1. monoclinic TiRuTeO<sub>7</sub> [#14]: r2SCAN+rVV10 volume per atom 10.8 Å³/atom
2. tetragonal Be<sub>2</sub>SnSiAs<sub>4</sub> [#82]: G0W0@HSE06 smallest direct quasiparticle gap from G0W0 on top of HSE06 2.05 eV, G0W0 offset of the lowest direct gap above the band gap (HSE06 starting point) 0.39 eV
3. monoclinic GaSnO<sub>2</sub> [#14]: r2SCAN+rVV10 density ρ 6.24 g/cm³, formation energy with respect to competing phases 55 meV per atom, cohesive energy 4.70 eV/atom, Fermi-level density of states 0.06 per eV per atom
4. tetragonal LaRh<sub>2</sub>Ga<sub>2</sub> [#129]: r2SCAN net spin moment 0.00 μ_B/atom
5. orthorhombic CeYPaO<sub>6</sub> [#44]: r2SCAN computed E<sub>g</sub> 2.34 eV
6. BiTiOsO6 [P21], (110) surface: r2SCAN (remark: may be polar) surface formation energy 0.91 J m⁻²
7. triclinic FeZrO<sub>4</sub> [#2]: r2SCAN+U volume per atom 11.2 Å³/atom
8. Ti2RuAl [Fm-3m]: PBEsol volume per atom 14.9 Å³/atom
9. monoclinic GaAl<sub>2</sub>BN<sub>4</sub> [#4]: r2SCAN E<sub>f</sub> -1.18 eV/atom
10. La2MoO5 [P4/m]: r2SCAN compression modulus 140 GPa
11. wurtzite MgTe: r2SCAN+rVV10 volume per atom 33.4 Å³/atom [measured: volume = 33.00 Å³/atom (diffraction)]
12. monoclinic CuMoO<sub>3</sub> [#15]: a test of r2SCAN+U's magnetic order (no splitting calculated) (remark: not an altermagnet) average altermagnetic splitting ⟨ΔE⟩ from HSE06 0.000 eV
13. orthorhombic SrMgVF<sub>6</sub> [#66]: r2SCAN+U density ρ 3.76 g/cm³
14. triclinic Mo<sub>2</sub>Se<sub>5</sub> [#1]: r2SCAN+rVV10 density ρ 6.29 g/cm³, formation energy with respect to competing phases 19 meV per atom, cohesive energy 4.27 eV/atom
15. rhombohedral Sc<sub>2</sub>Be<sub>2</sub>C<sub>2</sub>S [#166]: r2SCAN E<sub>f</sub> -0.98 eV/atom
16. triclinic K<sub>3</sub>Mg<sub>4</sub>Ga<sub>4</sub>(NO)F<sub>24</sub>·H<sub>2</sub>O [#1]: r2SCAN compression modulus 52 GPa
17. hexagonal ScMoN<sub>2</sub> [#194]: r2SCAN E<sub>f</sub> -1.23 eV/atom
18. trigonal SrCuGaN<sub>2</sub> [#156]: r2SCAN density ρ 6.19 g/cm³, formation energy with respect to competing phases 331 meV per atom, cohesive energy 3.88 eV/atom, Fermi-level density of states 0.16 per eV per atom
19. tetragonal Ni<sub>2</sub>Pd<sub>4</sub>CuAu [#123]: r2SCAN volume per atom 13.9 Å³/atom
20. cubic BaV<sub>2</sub>F<sub>12</sub> [#203]: HSE06 computed E<sub>g</sub> 5.31 eV
21. tetragonal BaPb<sub>2</sub>MgCd<sub>4</sub>O<sub>8</sub> [#139], (110) face: r2SCAN surface formation energy 0.25 J m⁻²
22. trigonal Ta<sub>9</sub>B<sub>16</sub>N<sub>25</sub> [#143]: r2SCAN maximum on-site magnetic moment 0.08 Bohr magnetons, μ_0M_s 0.04 T, absolute spin polarisation at the Fermi level 9 %, E(lowest non-FM order) − E(FM) 6.8 meV per magnetic atom
23. cubic MoRe<sub>2</sub>Si [#225]: PBEsol E<sub>f</sub> -0.02 eV/atom
24. orthorhombic GdScO<sub>3</sub> [#62]: r2SCAN E<sub>f</sub> -3.81 eV/atom
25. tetragonal Hf<sub>3</sub>Co<sub>4</sub>Pd<sub>2</sub>In<sub>3</sub> [#139], (001) face, another cut: r2SCAN surface formation energy 1.79 J m⁻²
26. tetragonal MnRhAl<sub>2</sub> [#123]: r2SCAN volume per atom 13.4 Å³/atom
27. tetragonal MnPd<sub>2</sub> [#123]: r2SCAN compression modulus 154 GPa
28. Heusler Co<sub>2</sub>TaAl, double counting: fixed, bands: r2scan, kelvin: 600: r2SCAN+DMFT at 600 K with a fixed double counting magnetic-ion share of the DMFT DOS at the gap edge where that share is smaller (0 if gapless or if a wide band sets the gap) 0.00 %
29. tetragonal KFeO<sub>2</sub> [#122], (101) face: r2SCAN (remark: may be polar) surface formation energy 0.86 J m⁻²
30. orthorhombic Nb<sub>2</sub>N<sub>3</sub> [#62]: r2SCAN rigidity modulus 145.6 GPa, Young's modulus E 380 GPa
31. GaV3O6 [Ia-3]: r2SCAN+U E<sub>f</sub> -2.42 eV/atom
32. B2 FeSi: r2SCAN density ρ 6.87 g/cm³, formation energy with respect to competing phases 7 meV per atom, cohesive energy 4.94 eV/atom, Fermi-level density of states 0.13 per eV per atom [measured: FeSi (P213): density = 6.16 g/cm³ (X-ray)]